Calculated properties

In the lab, Se (P3221) shows a shear modulus of 9.2 GPa (trigonal, isotropic value for single-crystal data), a Young's modulus of 24 GPa, a C11 of 19.8 GPa (single crystal), a C12 of 6.6 GPa (at room temperature, on a single crystal) and a C13 of 26.2 GPa (hexagonal, single crystal, 300 K).
Task: estimate the DFT (PBEsol) result for trigonal Se (P3221).
Answer: Hill-averaged shear modulus GH 20.22 GPa, E_Hill 49.54 GPa, elastic constant C11 38.44 GPa, elastic constant C12 10.83 GPa and elastic constant C13 29.60 GPa

Q: What does PBE+U give for tetragonal Ti2CaSrO6 (P4/mmm, No. 123)?
A: The calculated min. direct gap is 2.794 eV.

Q: What does RPBE give for tetragonal SnCd7 (P4/mmm, No. 123) (remark: doubtful: it includes the strain energy of another functional's geometry)?
A: The formation energy is 0.05 eV/atom.

Q: What does r2SCAN+rVV10 give for orthorhombic Ru2Cl3Br3 (Amm2, No. 38) (uniaxially strained by +3% along [100])?
A: The density of states N(E) averaged over approximately EF ± 0.2 eV is 0.769 states/eV per atom.

Task: estimate the vdW-DF-C09 result for trigonal Nb2SSe2Te (P3m1, No. 156).
Answer: atomic volume 22.4 Å3/atom

Task: estimate the EAM (force field) result for monoclinic Mo2WTa2 (C2/m, No. 12) ((001) in-plane biaxial strain of +0.5%).
Answer: E_strain 1.064 meV per atom and mean in-plane stress σ∥ (positive = tensile) 2.053 GPa

Task: estimate the DFT (PBEsol) result for sidorenkite (MnNa3CPO7) (uniaxially strained by +2% along [001]).
Answer: magnetic moment 0.38 Bohr magnetons per atom

Q: What does PET-MAD-S 1.6 (machine-learned potential) give for trigonal Al3InB2N6 (P3m1, No. 156)?
A: The min. optical phonon freq. at Γ (imag. as negative) is 71.41 cm⁻¹.

Task: estimate the PET-OMat-S+D3(BJ) (machine-learned potential) result for hexagonal WSeTe (P-6m2, No. 187) ((0001)-plane biaxial strain: +3%, cell clamped out of plane).
Answer: E_strain 23.90 meV per atom and mean in-plane stress σ∥ (positive = tensile) 5.364 GPa

Task: estimate the DFT (LDA) result for ScCu2GaO4 (C2/m).
Answer: formation energy -2.05 eV/atom

Q: What does PET-OMat-S (machine-learned potential) give for trigonal In8NAs4Sb3 (P3m1, No. 156)?
A: The elastic constant C44 is 17.41 GPa, the νH is 0.363, the aggregate compressional wave velocity VP is 3.341 km s⁻¹, the shear sound speed (polycrystalline) is 1.549 km s⁻¹ and the Debye temperature from elastic wave velocities is 166.4 K.

Task: estimate the MACE-MPA-0 (machine-learned potential) result for cubic cobalt monosilicide (F-43m, No. 216).
Answer: atomic volume 16.9 Å3/atom